[DFT-LDA] BaSbO₃ (R3, No. 146) (remark: doubtful: it includes the strain energy of another functional's geometry): formation energy from the elements = -2.3 eV per atom
[DFT-LDA] Li₄HF₃ (Pm-3m, No. 221): formation energy from the elements = -2.6 eV per atom
[PET-MAD-S 1.6 (machine-learned potential)] Hf2Nb2CN3 (Pmmm): formation energy from the elements = -1.4 eV per atom
[MACE-MPA-0 (machine-learned potential)] Sc2Ru3Ir (R-3m): formation energy from the elements = -0.5 eV per atom
[r2SCAN+D3(BJ)-ATM] NaAlPo₂ (I4/mcm, No. 140): formation energy from the elements = -0.6 eV per atom
[LAK] B2 PdCu (Pm-3m, No. 221): formation energy from the elements = -0.1 eV per atom; vs lab value: formation enthalpy -25.3 kJ/mol
[DFT (PBEsol)] KTl3Br4 (Pm-3m): formation energy from the elements = -1.1 eV per atom
[DFT (r2SCAN)] Cd₄SSe₂Te (R3m, No. 160): formation energy from the elements = -0.6 eV per atom
[BEEF-vdW] LaRuCoAs₂ (I-4m2, No. 119): formation energy from the elements = -0.7 eV per atom
[DFT (PBEsol)] Ga₆P₅Sb (P3m1, No. 156): formation energy from the elements = -0.3 eV per atom
[DFT (PBEsol)] MnNi₂O₆ (P-31m, No. 162) (remark: doubtful: it includes the strain energy of another functional's geometry): formation energy from the elements = -1.1 eV per atom
[DFT (PBEsol)] AuCd2AlSe4 (I-42m): formation energy from the elements = -0.5 eV per atom
[r2SCAN+SOC] Li5AgCu4 (Cmmm) (remark: doubtful: it includes the strain energy of another functional's geometry): formation energy from the elements = 0.0 eV per atom
[DFT (PBEsol)] W₃Ag (Immm, No. 71): formation energy from the elements = 0.5 eV per atom
[DFT-LDA] ordered Hf₀.₅Zr₁.₅Pt (P4mm, No. 99): formation energy from the elements = -0.8 eV per atom
[optPBE-vdW] CeSn₃O₈ (Pm-3m, No. 221): formation energy from the elements = -2.0 eV per atom
[r2SCAN+D3(BJ)-ATM] y-Y₂Si₂O₇: formation energy from the elements = -3.5 eV per atom
[hybrid DFT (HSE06)] BaCuZn2Ga (Imm2) (remark: doubtful: it includes the strain energy of another functional's geometry): formation energy from the elements = -0.2 eV per atom
[hybrid DFT (HSE06)] SrMgS₂O₈ (P-3m1, No. 164): formation energy from the elements = -2.3 eV per atom
[DFT (r2SCAN)] Cs₂PuBr₆ (P-3m1, No. 164) (remark: doubtful: it includes the strain energy of another functional's geometry): formation energy from the elements = -2.0 eV per atom; vs lab value: Cs2PuBr6 (Fm-3m): formation enthalpy -1698 kJ/mol, or -1.955 eV/atom (298.15 K, selected value of the NEA critical review)
[hybrid DFT (HSE06)] AlB2-type HfB2 (P6/mmm) (remark: doubtful: it includes the strain energy of another functional's geometry): formation energy from the elements = -1.1 eV per atom; vs lab value: formation enthalpy -326.4 kJ/mol, or -1.128 eV/atom
[PET-OMAD-S (machine-learned potential)] PdCuMg₂ (P4/mmm, No. 123): formation energy from the elements = -0.4 eV per atom
[MACE-MPA-0 (machine-learned potential)] TaTiCo₆ (P4/mmm, No. 123): formation energy from the elements = -0.3 eV per atom
[SCAN] wolframite-type MgMoO₄ (P2/c, No. 13) (remark: doubtful: it includes the strain energy of another functional's geometry): formation energy from the elements = -2.6 eV per atom; vs lab value: MgMoO4 (C2/m): formation enthalpy -329.9 kcal/mol (298 K)
[DFT (r2SCAN)] Sr2PdPtAs2 (Pc): formation energy from the elements = -1.1 eV per atom
[DFT (PBEsol)] Ca₂Au₃Si (R-3m, No. 166): formation energy from the elements = -0.6 eV per atom
[DFT (PBEsol)] Mn₃Pb (P4mm, No. 99): formation energy from the elements = 0.5 eV per atom
[DFT-LDA] RuRh (P-6m2, No. 187): formation energy from the elements = 0.0 eV per atom
[RPA@r2SCAN] Ta₂Sn (I4/mmm, No. 139): formation energy from the elements = -0.1 eV per atom
[DFT (r2SCAN)] BaCe2Se3 (P-3m1) (remark: doubtful): formation energy from the elements = -2.2 eV per atom
[DFT (PBEsol)] CaLaAuCu (P3m1, No. 156): formation energy from the elements = -0.3 eV per atom
[LAK] Ru₄Al₃Ge (Im-3m, No. 229): formation energy from the elements = -0.7 eV per atom